First-principles data

tetragonal KTlPb intermetallic in P4/nmm was studied in a learned potential, quasi-harmonic to first order, on a structure that the potential relaxed and DFT didn't, where its MLIP-predicted CLTE at room temperature, averaged over the three axes equals 29.9 ppm/°C, its thermodynamic Grüneisen parameter at room temperature computed with a machine-learned interatomic potential equals 1.55, its thermal pressure coefficient at room temperature from a machine-learning potential equals 1.84 MPa/K, its lattice thermal expansion coefficient (1/a)(da/dT) at room temperature with an ML potential equals 29.8 ppm/°C, its b-axis CTE at room temperature (ML potential) equals 29.8 ppm/°C and its coefficient of linear thermal expansion parallel to c at room temperature (machine learning force field) equals 30.2 ppm/°C. tetragonal Zr2Sn intermetallic in P4/nmm was studied in isotropic Eliashberg theory in PBEsol, where its isotropic Migdal–Eliashberg critical temperature equals 0.6 K. Within Boltzmann equation in PBEsol, sulvanite Cu3NbSe4 in P-43m (temperature: 300) is found to have an average lattice thermal conductivity at room temperature (PBEsol) of 6.00 W/(m K). Within phonons at Γ and the response to a field (r2SCAN+rVV10), rhombohedral AgScTe2 (silver scandium telluride) in R-3m (temperature: 600, bands: hse06, carriers: electrons, doping: 19) is found to have a relative permittivity εr (static, AMSET input) of 28.2 and an effective polar optical phonon energy of 19 meV. monoclinic Cd3AsSeCl in Cm was studied in r²SCAN, where its average volume per atom equals 29.2 Å³/atom. Measurements on NaSbS2 (alloy, Fm-3m) find a smallest direct gap of 2.0 eV (film, optical absorption). monoclinic sodium antimony disulfide (NaSbS2) in Cc was studied in r²SCAN, where its computed direct gap Eg^dir equals 1.50 eV. Within r²SCAN, tetragonal Sc2Ga5Sn intermetallic in P4/mmm is found to have a total solar absorptance of a smooth, flat surface of 27 %, a −Re(ε)/Im(ε) at a wavelength of 633 nm of 0.42, a R at 633 nm of 69 %, a light transmittance τv of a layer of thickness 10 nm under daylight illumination of 14 %, a difference in reflectivity between polarization directions at a wavelength of 633 nm of 1 points and a ⟨ε2^inter⟩ (λ = 800–2500 nm) of 39.2. LaSbS3 in Pnma was studied in r²SCAN, where its ρ_calc equals 4.73 g/cm^3 and its cohesion energy equals 4.45 eV atom⁻¹. Within PBE, tetragonal Zr4PdAl intermetallic in I422 is found to have an average volume per atom of 20.6 Å³/atom. tetragonal Mo2ReAlB2 (molybdenum rhenium aluminum boride) in I-4m2 was studied in time-dependent LDA, where its energy of the dominant peak in the electron energy-loss spectrum from time-dependent DFT equals 24.9 eV. Within PBEsol, tetragonal K3Tl5Cu12Te16 (potassium thallium copper telluride) in P4/mmm (wavelength: 555, thickness: 200) is found to have a CIELAB red–green component of -7, a CIELAB yellow-blue coordinate b* of -8, a C* (CIE L*C*h) of 10, a total solar absorptance of a smooth, flat surface of 53 %, a light transmittance τv of a layer of thickness 200 nm under daylight illumination of 1 % and a spectral width of the hyperbolic region of 0.69 eV. rhombohedral Li2AlReO6 (lithium aluminum rhenium oxide) in R3 was studied in HSE06, where its computed bandgap equals 3.45 eV. Within a calculation of effective masses (r2SCAN on HSE06's structure, without spin-orbit coupling), Na2Ca3AuSb3 in Amm2 is found to have a mean hole effective mass mh* of 0.32 m₀, a DOS effective mass of electrons mde of 0.21 m₀, an electron effective mass in the lightest direction of 0.17 m₀, a maximum directional electron effective mass of 0.46 m₀, an energy separation to the next conduction band at the CBM of 0.36 eV and a hole DOS mass of 0.50 m₀. Nb3BN in Cmcm was studied in PBEsol, where its formation energy from the elements equals -0.93 eV atom⁻¹. Nb2PI2 in P-3m1 was studied in r2SCAN+rVV10, where its ρ_calc equals 6.16 g/cm^3, its energy above the lowest-energy combination of other phases equals 166 meV per atom, its cohesion energy equals 4.68 eV atom⁻¹ and its total DOS at the Fermi energy equals 0.66 per eV per atom. orthorhombic K3Pd2AuH7 (potassium palladium gold hydride) in Pmmm (wavelength: 633, thickness: 10) was studied in r2SCAN+rVV10, where its minimum plasma frequency over polarization directions equals 0.21 eV, its width of the transparency window above the lowest plasmon equals 0.00 eV, its R at 633 nm equals 56 %, its −Re(ε)/Im(ε) at a wavelength of 633 nm equals 0.00, its CIELAB lightness equals 70 and its CIELAB red–green component equals 10. Within r2SCAN, of the electrons alone, at long wavelengths, KHoTi2O6 in Pbcm is found to have an index of refraction of 2.305 and an optical birefringence of 0.096. inverse spinel magnesium indium sulfide in Imma was studied in r2SCAN+rVV10, where its DOS effective mass of electrons mde equals 0.17 m₀, its electron effective mass in the lightest direction equals 0.15 m₀, its maximum directional electron effective mass equals 0.20 m₀, its energy separation to the next conduction band at the CBM equals 0.49 eV, its hole DOS mass equals 8.98 m₀ and its mh* along the lightest direction equals 1.21 m₀. Within r2SCAN+rVV10, triclinic CuNbOCl4 in P1 is found to have a ρ_calc of 3.51 g/cm^3 and a cohesion energy of 4.32 eV atom⁻¹. Within r²SCAN, trigonal LuCuSe2 (lutetium copper selenide) in P3m1 is found to have a formation energy from the elements of -1.35 eV atom⁻¹. Within r²SCAN, orthorhombic Rb2HfO3 (rubidium hafnium oxide) in Cmcm is found to have a high-frequency dielectric constant ε∞ of 2.97, a lowest zone-centre optical mode frequency of 20 cm-1 and a top of the phonon spectrum at Γ with the LO–TO correction applied of 746 cm-1. Within r2SCAN, from the optical spectrum, NbPdZn2 in Fm-3m is found to have an intraband plasma frequency of 2.50 eV. Within r2SCAN+D4, tungstenite (tungsten disulphide) in P6_3/mmc is found to have an effective mass of electrons of 0.57 m₀. orthorhombic H5IO3 in Pna2_1 was studied in r2SCAN+D4, where its formation energy from the elements equals -0.86 eV atom⁻¹.